Calculated properties

HISS predicts that fcc cobalt (-2% uniaxial strain along [001]) has a theoretical band gap of 0.0 eV. Experiment gives unstrained Co (A1, Fm-3m) a band gap of 0 eV (metallic, no gap). PBEsol predicts that LaCoSb (I41md) has a formation energy of -0.6 eV/atom. PBEsol gives FeIrNi6 (P4/mmm) (remark: without LO-TO splitting) a highest zone-center phonon frequency of 271 cm-1. HSE06 predicts that Ru2P2SeS (P-1) (P-1 order with 64% unlike pairs) has a formation energy of -0.7 eV/atom. r2SCAN+D3(BJ) gives C10H12N2 (Cc) (at 2 GPa) a volume of 8 Å³/atom. In experiments on C10H12N2 (Cc) at ambient pressure, the volume is 8.86 Å³/atom (100 K, diffraction). r2SCAN+rVV10 predicts that Be2Mg3Se2Te3 (R3m) (-2% biaxial strain in the (0001) plane) has a volume of 25 Å³/atom. PBEsol predicts that TiSn2O6 (P-31m) has a theoretical band gap of 2.3 eV. PBEsol gives ScSbLa2O6 (R3) (remark: doubtful) a mean electron effective mass of 2.98 m_e. r2SCAN predicts that Sn3Si2 (R3m) (+1.6% uniaxial strain along [11-20]) has an energy relative to the unstrained cell of 1.679 meV/atom and a uniaxial stress, positive in tension of 1.328 GPa. HSE06 predicts that B2 TiAu (at 5 GPa) has a density of states within about 0.2 eV of the Fermi level of 0.477 states/eV per atom, a spin polarisation near the Fermi level of 13.74 % and a largest spin moment on one atom of 0.974 μB. When TiAu (Pmma) is measured, the ordered moment is 0.15 μB (for Ti, at 2 K, by neutron diffraction, on a polycrystal). HSE06 predicts that CdSnZn2O4 (P2/m) has an onset of strong absorption (10 per μm) of 2.102 eV, a reflectance at 589 nm of 27.65 %, a refractive index at 589 nm of 3.139, an extinction coefficient at 589 nm of 0.472, a refractive index at 193 nm of 1.772 and an extinction coefficient at 193 nm of 1.190. LDA predicts that TiZr2Se3Te2S (Cm) (remark: doubtful: it includes the strain energy of another functional's geometry) has a formation energy of -1.2 eV/atom. SevenNet-0 (machine-learned potential) predicts that Y4Co2Sn5 (C2/m) (-1% biaxial strain in the (010) plane) has a volume of 24 Å³/atom. HSE06+D3 gives Ge2H6O2S (Cmcm) (-2.25% uniaxial strain along [010], other dimensions held) a mean distance to the nearest neighbour of 1.499 Å, a shortest distance from Ge to its first shell of neighbours of 1.514 Å and a longest distance from Ge to its first shell of neighbours of 1.517 Å. r2SCAN gives YbNi2As2 (I4/mmm) (+1% biaxial strain in the (100) plane) a volume of 16 Å³/atom. PBEsol gives Rb2FeSe2 (Ibam) (remark: doubtful) a mean electron effective mass of 1.33 m_e.